First-principles data

1. AgMnP2S6 (C2): r2SCAN+rVV10 magnetic moment per atom 0.0 μB/atom
2. intermetallic NbCoRuGa (F-43m, cubic): r2SCAN magnetic moment per atom 0.0 μB/atom
3. LaCoO3 (C2/c): r2SCAN+U magnetic moment per atom 0.0 μB/atom [experiment: LaCoO3 (perovskite, pseudocubic): saturation moment per atom = 0.7 μB (10 K, per Co, at 25 kOe in plane; epitaxial film, tensile-strained on SrTiO3/Si(100), SQUID magnetometry)]
4. intermetallic LaRh5Sn2 (Immm, orthorhombic): r2SCAN magnetic moment per atom 0.0 μB/atom
5. radium gadolinium americium oxide (Ra2GdAmO6) (Fm-3m, cubic): r2SCAN magnetic moment per atom 0.0 μB/atom
6. vanadium cobalt nitride (V3CoN) (Cmcm, orthorhombic): r2SCAN magnetic moment per atom 0.0 μB/atom
7. lanthanum yttrium silicide (LaYSi) (P4/nmm, tetragonal): r2SCAN magnetic moment per atom 0.6 μB/atom
8. MgMn5S8 (I-4m2): r2SCAN magnetic moment per atom 0.3 μB/atom
9. intermetallic Mg14MnAl (P-6m2, hexagonal): r2SCAN magnetic moment per atom 0.2 μB/atom
10. allabogdanite (Fe2P): r2SCAN magnetic moment per atom 1.0 μB/atom [experiment: Fe2P (hexagonal Fe2P type, P-62m): saturation moment per atom = 0.9567 μB (magnetisation)]
11. barium plutonium technetium oxide (Ba2PuTcO6) (Fm-3m, cubic): r2SCAN+U magnetic moment per atom 0.0 μB/atom
12. intermetallic MnRhIrAl (F-43m, cubic): r2SCAN magnetic moment per atom 0.0 μB/atom
13. barium nickel osmium oxide (Ba2NiOsO6) (P-3m1, trigonal): r2SCAN+U magnetic moment per atom 0.0 μB/atom [experiment: saturation moment per atom = 0.071 μB (powder, 5 K, SQUID isothermal magnetization)]
14. yttrium manganese ruthenium silicide (Y2MnRuSi2) (P-4m2, tetragonal): r2SCAN magnetic moment per atom 0.5 μB/atom
15. cesium rubidium fluoride (Cs4RbF6) (R-3c, rhombohedral): r2SCAN magnetic moment per atom 0.1 μB/atom
16. barium ytterbium silver sulfide (BaYbAgS3) (C2/m, monoclinic): r2SCAN magnetic moment per atom 0.0 μB/atom
17. Fe2VO3(PO4) (Cm): r2SCAN+U magnetic moment per atom 0.7 μB/atom
18. intermetallic ScZr2Zn2 (P4/mbm, tetragonal): r2SCAN magnetic moment per atom 0.0 μB/atom
19. rubidium nickel ruthenium bromide (RbNiRuBr6) (P312, trigonal): r2SCAN+U+rVV10 magnetic moment per atom 0.0 μB/atom
20. VFeNiGa (I-4m2): r2SCAN magnetic moment per atom 0.0 μB/atom
21. intermetallic Ti2VAl (P4/mmm, tetragonal): r2SCAN magnetic moment per atom 0.0 μB/atom
22. calcium copper iridium oxide (Ca2CuIrO6) (P21/c, monoclinic): r2SCAN magnetic moment per atom 0.0 μB/atom
23. rubidium barium manganese fluoride (Rb3BaMn2F9) (P-3m1, trigonal): r2SCAN+U magnetic moment per atom 0.0 μB/atom
24. NiZr4(PO4)6 (Pc, monoclinic): r2SCAN+U magnetic moment per atom 0.1 μB/atom
25. Fe3Sb(PO4)6 (R3, rhombohedral): r2SCAN+U magnetic moment per atom 0.3 μB/atom
26. Y3Co4B4C3 (I4/mmm, tetragonal): r2SCAN magnetic moment per atom 0.0 μB/atom
27. scandium zirconium nitride (ScZr3N) (P21/c, monoclinic): r2SCAN magnetic moment per atom 0.1 μB/atom
28. potassium plutonium zirconium selenide (K2Pu2ZrSe6) (C2/m, monoclinic): r2SCAN+rVV10 magnetic moment per atom 0.9 μB/atom
29. lanthanum silver silicide (La5Ag2Si2) (Cmce, orthorhombic): r2SCAN magnetic moment per atom 0.0 μB/atom
30. intermetallic VGa (P21/m, monoclinic): r2SCAN magnetic moment per atom 0.0 μB/atom
31. K2Np3VO12 (C2/m): r2SCAN magnetic moment per atom 0.1 μB/atom
32. rubidium silver technetium fluoride (RbAgTcF6) (P-31c, trigonal): r2SCAN magnetic moment per atom 0.3 μB/atom